r²SCAN gives tetragonal Rh5Mg2H13 (P4/mmm, tetragonal) a theoretical band gap of 0.00 eV.

r²SCAN+D3 gives monoclinic Ga2SrSe4 (Cc, monoclinic) a theoretical band gap of 2.63 eV.

HSE predicts that orthorhombic Ba2OICl (Ima2, orthorhombic) has a theoretical band gap of 4.27 eV.

HSE gives rhombohedral HfPbO3 (R3c, rhombohedral) a theoretical band gap of 4.02 eV. Experimentally, HfPbO3 (perovskite, Pbam) has a band gap of 3.4 eV (optical measurement).

HSE gives monoclinic PtICl (C2/c, monoclinic) a theoretical band gap of 1.77 eV.

HSE gives orthorhombic Pt3Tl2S4 (Immm, orthorhombic) a theoretical band gap of 0.85 eV.

r²SCAN+U predicts that tetragonal Cr3NaRb4F12 (I4_1md, tetragonal) has a theoretical band gap of 1.11 eV.

DD-r²SCANH with spin-orbit coupling gives monoclinic HfNa2O3 (C2/m, monoclinic) a theoretical band gap of 8.02 eV.